Simulation summary

formula & space group & system & expt. & theory & remark & result \\
\hline
C14 Laves phase KAu2 & P63/mmc & (0001) surface & - & r²SCAN & - & work function φ 2.74 eV \\
Hf1 P1 Ru1 (112̄1) & P6̄2m, hexagonal & - & - & r²SCAN & - & surface formation energy 1.75 J/m2 \\
Ge1 In2 P4 Zn1 & I4̄2m, tetragonal & - & - & r²SCAN & - & volume per atom 22.7 A^3/atom \\
Ag1 O33 Pb27 Ti2 & P1, triclinic & - & - & r²SCAN+rVV10 & the magnetic order is undecided & maximum local magnetic moment 0.78 Bohr magnetons; spontaneous magnetization 0.01 T; energy of the lowest non-ferromagnetic order relative to the ferromagnetic state 0.0 meV per magnetic atom \\
Au1 Ca2 N1 (001) & Cmcm, orthorhombic & - & - & r²SCAN+rVV10 & - & work function φ 3.16 eV \\
In1 Sb3 Se6 & P2₁/m, monoclinic & - & - & r²SCAN+rVV10 & - & volume per atom 27.8 A^3/atom \\
MnP-type palladium monogermanide & Pnma, orthorhombic & compare: elements & volume = 15.75 Å³/atom (diffraction) & GGA-PBEsol & - & V_0 (PBEsol) 15.82 A^3/atom; E_form at the PBEsol level -0.514 eV per atom \\
η-Hf3N2 & R-3m & dilute Co solute & - & GGA-PBEsol & - & cobalt heat of solution 1.42 eV; Co solution enthalpy at saturation 2.36 eV; Co-induced volume change per dopant atom 9.6 Å3 \\
K1 La1 Se4 Si1 & P2₁, monoclinic & - & - & HSE & - & calculated VBM–CBM gap 2.99 eV \\
inverse spinel zinc orthostannate & Imma, orthorhombic & - & - & r²SCAN & - & elongation of the crystal's equilibrium form 1.051; flatness of the equilibrium crystal habit 1.24; fraction of the Wulff shape covered by the predominant {hkl} family 25 %; area-weighted mean surface energy from the Wulff construction 1.29 J/m2; formation energy at a particle size of 5 nm -1.598 eV per atom; Wulff crystal sphericity 0.94 \\
tetradymite Bi₂Te₂S & - & - & band gap = 0.22 eV (polycrystal, from the Seebeck coefficient against temperature) & HSE & - & calculated smallest direct band-gap energy E_g,dir 0.63 eV \\
ordered BaHf₀.₁₂₅Ti₀.₈₇₅O₃ (110) & I4mm, tetragonal & - & - & r²SCAN & - & surface formation energy 1.36 J/m2 \\